Calculated properties

| crystal | space group | case | method | remark | electron work function [eV] | measured |
|---|---|---|---|---|---|---|
| Sc$_2$Ta$_2$GaAs | F222, No. 22 | (110)-oriented surface, 9.1 Å thick layer | DFT (PBE) | - | 3.72 | - |
| TaNb$_2$WO$_8$ | Cmm2, No. 35 | (010)-oriented surface, 3.5 Å thick layer | r2SCAN meta-GGA | - | 5.20 | - |
| ScInN2 | P4/mmm | (110) surface, 6.8 Å film | DFT (PBEsol) | - | 3.88 | - |
| V$_2$CO$_2$ | - | Sc substituting for vanadium in a sheet, 1 of 8 replaced | r2SCAN meta-GGA | doubtful | 5.47 | - |
| MnFe2CoNi2 | P2/m | (001) surface, 6.1 Å film | WC | - | 4.75 | - |
| CrSi | P2$_1$3, No. 198 | (001)-oriented surface, 6.8 Å thick layer | DFT-LDA | doubtful | 4.51 | CrSi (P213): work function = 3.47 eV (298 K) |
| B27 TiSi | - | (001)-oriented surface, 7.5 Å thick layer | DFT (PBEsol) | - | 4.12 | - |
| As$_4$P$_3$I$_3$ | Cm, No. 8 | ultrathin sheet, 1L nanosheet | DFT-LDA | doubtful | 5.10 | - |
| Janus PtSSe | - | ultrathin sheet, 3L | DFT (PBE) | doubtful | 5.60 | - |
| rock-salt HfN | Fm-3m, No. 225 | (001)-oriented surface, 11.2 Å thick layer | DFT (PBE) | - | 2.15 | HfN (Fm-3m): work function = 3.7 eV |
| MnP-type CrP | - | (010)-oriented surface, 7.5 Å thick layer | r2SCAN meta-GGA | doubtful | 4.58 | - |
| Sn$_4$S$_4$Te$_3$Se | P3m1, No. 156 | ultrathin sheet, 1L nanosheet | PBE+D3(BJ) | doubtful | 4.88 | - |
| Fe$_3$CoPdNi | Cm, No. 8 | (010)-oriented surface, 7.2 Å thick layer | r2SCAN meta-GGA | - | 4.59 | - |
| Ta$_3$Ga$_2$ | - | thin (100)-oriented layer, ~10 Å thick | DFT-LDA | - | 4.65 | - |
| Hf$_2$Zr$_2$CN$_3$ | R3m, No. 160 | (11-20)-oriented surface, 6.4 Å thick layer | DFT (PBE) | - | 3.24 | - |
| PdNiGe2 | Pmn21 | (100) surface, 7.1 Å film | RPBE | - | 4.34 | - |
| fcc Cu | - | (110)-oriented surface, 8.9 Å thick layer | PBEsol+D3(BJ) | - | 4.45 | work function = 4.48 eV (single crystal, (110) face, photoelectric yield) |
| TiSSe | P3m1, No. 156 | ultrathin sheet, 3L | PBE+D3(BJ) | doubtful | 5.53 | - |
| CuAl$_4$ | Immm, No. 71 | (110)-oriented surface, 9.0 Å thick layer | rSCAN | - | 4.02 | - |
| TiPtSiGe | Pmn2$_1$, No. 31 | (100)-oriented surface, 7.2 Å thick layer | DFT (PBEsol) | - | 4.49 | - |
| CoFe | R-3m, No. 166 | (11-20)-oriented surface, 3.7 Å thick layer | DFT (PBEsol) | - | 4.32 | - |
| Hf$_2$Ti$_2$NbN$_5$ | Imm2, No. 44 | (010)-oriented surface, 6.6 Å thick layer | r2SCAN meta-GGA | - | 2.42 | - |
| Ti | Fm-3m, No. 225 | (110)-oriented surface, 17.2 Å thick layer | DFT (PBEsol) | - | 3.38 | Ti (P63/mmc): work function = 4.33 eV |
| NbCo2Al | P4/mmm | (110) surface, 7.9 Å film | r2SCAN meta-GGA | - | 4.49 | - |
| BaPtZnGa | R3m, No. 160 | (11-20)-oriented surface, 6.6 Å thick layer | DFT (PBEsol) | - | 2.87 | - |
| TiAu$_3$ | I4/mmm, No. 139 | (100)-oriented surface, 6.4 Å thick layer | DFT (PBEsol) | - | 4.85 | - |
| Sc$_3$In$_2$GaN$_6$ | C2/m, No. 12 | (100)-oriented surface, 9.7 Å thick layer | DFT (PBE) | - | 4.24 | - |
| W2Mo5 | C2/m | (100) surface, 14.0 Å film | DFT-LDA | - | 3.99 | - |
| ordered Zr$_{0.5}$Ti$_{0.5}$Si | Pmc2$_1$, No. 26 | (010)-oriented surface, 10.4 Å thick layer | DFT (PBE) | - | 3.75 | - |
| ThPdSn | F-43m, No. 216 | (110)-oriented surface, 7.1 Å thick layer | HSE06 hybrid DFT | doubtful | 3.55 | - |
| TaMoC$_2$ | P-6m2, No. 187 | (11-20)-oriented surface, 4.4 Å thick layer | DFT (PBEsol) | - | 4.27 | - |
| NbSe$_2$ | P6$_3$/mmc, No. 194 | ultrathin sheet, 1L nanosheet | r2SCAN meta-GGA | - | 5.02 | - |